DFT results

## spinel CoCr2O4 (Fd-3m)
r2SCAN+U results
free energy of adsorption ΔG_ads of OH: 0.27 eV
overpotential for water oxidation to O₂: 0.56 V
ΔG(OH* → O*): 1.79 eV
absolute deviation of the OH* → O* reaction free energy from 1.6 eV: 0.19 eV

## rhombohedral Y4AsTe3 (R-3m, #166)
r2SCAN+rVV10 results
net magnetization: 0.00 μB/atom

## orthorhombic Co2Y5Te2 (023) surface (Cmcm, #63)
DFT-r2SCAN results
work function: 3.09 eV

## thortveitite-type indium disilicate
DFT-HSE06 results
calculated smallest valence-to-conduction band separation at the same k-point: 4.79 eV

## orthorhombic cadmium metastannate (Pnma, #62)
DFT-HSE06 results
calculated smallest valence-to-conduction band separation at the same k-point: 2.57 eV
calculated fundamental gap including spin–orbit effects: 2.57 eV
experiment: optical gap = 3.0 eV (at an unstated temperature), band gap = 3.0 eV (powder)

## orthorhombic silver thiophosphate (Pmn21, #31)
an optimally tuned hybrid (PBE-based) results
tuned fraction of short-range exact exchange: 28.2 %
WF spread Ω for the orbital used to tune the hybrid: 3.13 Å²

## orthorhombic Mg2TeO5 (Cmcm, #63)
the study of doping limits (r2SCAN, against HSE06's band edges) results
lowest Fermi level attainable by p-type doping, referenced to the VBM: 1.47 eV
E_C − E_F at the n-type doping limit: 0.28 eV

## orthorhombic ZrAgCsTe3 (Cmcm, #63)
DFT-HSE06 results
calculated energy gap: 0.26 eV